DFT results

* C10H8N2S2 (P21/c), at 6 GPa: rVV10 V/N 8.6 Å3/atom [measured: C10H8N2S2 (P21/c) at ambient pressure: volume = 10.94 Å³/atom (153 K, diffraction)]
* MnNi2In3 (P4/mmm): DFT-HSE06 V/N 16.7 Å3/atom
* Rb2MnBr4 (Fmmm), +1% uniaxial strain along [001]: DFT-r2SCAN V/N 34.7 Å3/atom
* zinc blende CdSe (F-43m), biaxially strained by +2.4% in the (110) plane: AM05 V/N 29.3 Å3/atom [measured: unstrained CdSe (P63mc): volume = 28.05 Å³/atom (diffraction)]
* Nb5VCoAu (Pmm2): PET-OMat-S (machine-learned potential) V/N 16.7 Å3/atom
* In2B3N4As (Imm2), +4.5% biaxial strain in the (001) plane: r2SCAN+D3(BJ) V/N 12.2 Å3/atom
* Zr2Hf2C3N (R-3m): rev-vdW-DF2 V/N 12.5 Å3/atom
* BaAlCuS3 (Cmcm): DFT-r2SCAN V/N 20.1 Å3/atom
* Be2Hf (P6/mmm), uniaxially strained by +1.5% along [11-20]: DFT-PBEsol V/N 13.0 Å3/atom
* CaSe2 (C2/c): PET-OMAD-S (machine-learned potential) V/N 24.7 Å3/atom
* LuIrFeB2 (I-4m2): DFT (LDA) V/N 11.5 Å3/atom
* RuNi2Pt2Pd (P4/mmm), biaxially strained by +1% in the (001) plane: DFT-PBEsol V/N 13.3 Å3/atom
* Zn2SiO4 (I-42d), -2% uniaxial strain along [001]: PET-MAD-S 1.6 (machine-learned potential) V/N 11.3 Å3/atom [measured: unstrained Zn2SiO4 (R-3): volume = 12.52 Å³/atom (diffraction)]
* Sc5Ga3N8 (Cmmm): DFT-r2SCAN V/N 10.8 Å3/atom
* Ti2NbHfSi4 (Pmmm): DFT-r2SCAN V/N 15.5 Å3/atom
* ScPd5Al4 (P4/mmm): r2SCAN+SOC V/N 14.9 Å3/atom
* LiNbIrAl (F-43m): DFT-r2SCAN V/N 14.5 Å3/atom
* Ga2Al2B3As7 (R3m): DFT-HSE06 V/N 18.7 Å3/atom
* Zr2Au4Cd3 (P-3m1): PET-MAD-S 1.6 (machine-learned potential) V/N 19.5 Å3/atom
* Fe4Ni5 (I4/mmm): DFT-PBEsol V/N 10.8 Å3/atom
* Pt2Co3 (P-3m1): EAM (force field) V/N 13.6 Å3/atom
* U4Ir4TlIn (P4/m): DFT-PBEsol V/N 20.1 Å3/atom
* NbCo2NiSi5 (P3m1): MACE-MPA-0 (machine-learned potential) V/N 13.9 Å3/atom
* CuCrTe2 (R-3m): DFT-HSE06 V/N 27.8 Å3/atom